At the PBE level, the (110) surface plane of MgHg₂ (I4/mmm) (5.5-Å-thick slab) shows a mean nearest-neighbour (NN) spacing of 2.989 Å, a slab thickness between the outermost nuclei of 3.122 Å and a closest atom–atom distance of 2.989 Å.
At the r2SCAN level, the (010) surface plane of TiNbO₄ (Pnc2) (9.3-Å-thick slab) (remark: doubtful: the gap is so narrow that the bands may be crossed or inverted) shows a calculated energy band gap of 0.10 eV.
At the PBE level, the (112̄0) surface plane of CuFe (R3̄m) (8.7-Å-thick slab) shows an electron work function of 4.00 eV.
At the PET-OMAD-S (machine-learned potential) level, the (11-20) surface of CaMgTe2 (P3m1) (4.7 Å film) shows a surface energy γ of 0.15 J m-2.
At the PBE level, Al-site Sc in CsCl-type AlRu (12.5% Sc substitution) (remark: doubtful) shows an electronic density of states near the Fermi level (within about 0.4 eV) of 0.751 states/eV per atom.
At the HSE06@PBE level, Ge₂SbInS₅ (P3m1) shows a calculated energy band gap of 1.21 eV.
At the HSE06 level, the (112̄0) surface plane of GaAl₂As₂Sb (P3m1) (4.1-Å-thick slab) shows a calculated lowest direct band-gap energy E_dir of 2.453 eV.
At the PBEsol level, PdAg2 (Immm) shows an electronic DOS g(EF) of 0.306 states/eV per atom and a Fermi-surface average of vF of 9.812 10⁵ m/s.
According to PBEsol, Co-site Ga in CoNiAl₂ (P4/mmm) (1 out of 8) has an electronic density of states near the Fermi level (within about 0.4 eV) of 0.488 states/eV per atom, a degree of spin polarisation around EF of -1.76 %, a cell spin magnetic moment of 2.151 μ_B and a maximum site-projected spin moment of 0.454 μ_B.
According to PET-OMat-S (machine-learned potential), the (110) surface plane of chalcopyrite copper gallium disulfide (5.6-Å-thick slab) has a surface energy γ of 0.41 J m-2.
At the RPBE level, the (100) surface of ZrO2 (P42/nmc) (7.2 Å film) (remark: doubtful: it includes the strain energy of another functional's geometry) shows a surface energy γ of 0.93 J m-2. In the lab, ZrO2 (tetragonal, P42/nmc) shows a mean surface energy of 0.9 J/m² (nanostructure, surface enthalpy, nanocrystalline samples, area from XRD crystallite size, oxide melt solution calorimetry).
According to PBE, L10 PtFe has a magnetic moment of 1.61 Bohr magnetons per atom. As measured, it has a net moment of 1.7 μB/atom.
At the PBE level, a neutral Te vacancy (site 1 of 4) in ZrSnTe₄ (P3m1) (simulation box of 24 atoms) shows an electronic density of states near the Fermi level (within about 0.4 eV) of 0.569 states/eV per atom.
According to r2SCAN+rVV10, Sb substituting for Ti in TiPtSe4 (P-3m1) (1 in 4) has an electronic density of states near the Fermi level (within about 0.4 eV) of 0.201 states/eV per atom.
At the r2SCANh level, MgZnH₃F (Cm) shows a calculated energy band gap of 3.06 eV.
At the PBEsol level, the (101) surface plane of tetragonal diiron boride (6.4-Å-thick slab) shows a magnetic moment of 1.36 Bohr magnetons per atom.
At the PBE+D3(BJ) level, S-site Cl (site 5 of 5) in Sn₃S₅Se (P3m1) (1 out of 20) shows a substitutional energy of -0.27 eV.
At the HSE06 level, a neutral Te vacancy (next to 1 Bi and 2 Sc) in a sheet of BiScSeTe2 (20-atom cell) shows a calculated electronic gap between occupied and empty levels of 0.644 eV.
According to PBEsol, the (001) surface of NiIrGe (P4/nmm) (12.2 Å film) has an electronic density of states near the Fermi level (within about 0.2 eV) of 0.877 states/eV per atom.
At the PET-OMat-S (machine-learned potential) level, the (100) surface plane of FeB-type titanium monosilicide (Pnma) (9.8-Å-thick slab) shows a surface energy γ of 2.28 J m-2.
At the PBE level, Al4P2AsSb (Cm) shows a reciprocal of the direction-averaged inverse hole effective mass of 0.255 m_0, a Hill-averaged shear modulus GH of 39.31 GPa, a VRH Young's modulus of 98.84 GPa, a Poisson's ratio from the Hill-averaged bulk and shear moduli of 0.257 and a Vickers hardness (empirical model) of 5.936 GPa.
According to GFN1-xTB (tight binding), ordered InP₀.₅As₀.₅ (Cm) has an average volume per atom of 27.3 Å3/atom.
According to PET-OMat-S+D3(BJ) (machine-learned potential), Sc2In3AlN6 (P2/m) has a ΔHf of -0.77 eV atom⁻¹.
According to LDA+SOC, a sheet of 1T-HfSe2 (P-3m1) (1 layer) has an EA of 5.23 eV.
At the HSE06@PBE level, a freestanding sheet of boron nitride (Fmm2) (3-layer) shows an EA of 1.41 eV. In the lab, BN (cubic, F-43m) shows an electron affinity of -0.3 eV.
At the PBE level, ordered Cs₀.₅Rb₀.₅Br (P4/mmm) shows an average volume per atom of 39.6 Å3/atom.
According to PBE, Sr₂ScVO₆ (I4/m) has a bulk modulus B0 of 152 GPa.
According to PBEsol, the (001) surface of scheelite-type PbWO4 (I41/a) (14.9 Å film) has an EA of 4.04 eV.
According to r2SCAN, the (100) surface of LaSH (P4/nmm) (16.3 Å film) has an EA of 3.01 eV.
At the PBEsol level, P-site Si in ordered Ta₀.₅Nb₀.₅As₀.₅P₀.₅ (Imm2) (11.1% Si substitution) shows an electronic density of states near the Fermi level (within about 0.4 eV) of 0.262 states/eV per atom.
At the PBE level, Cu substituting for Mg (site 1 of 2) in MgZn2O3 (P3m1) (1 in 6) shows a lattice parameter a of 3.292 Å, a lattice constant c of 15.70 Å, a doped-site bond distance d_avg, averaged over the 4 nearest neighbours of 2.006 Å and a volumetric strain based on volume per atom of -0.042 %.
According to GLLB-SC, GeBiSbTe₄ (P2₁/m) has a reciprocal of the direction-averaged inverse hole effective mass of 0.088 m_0.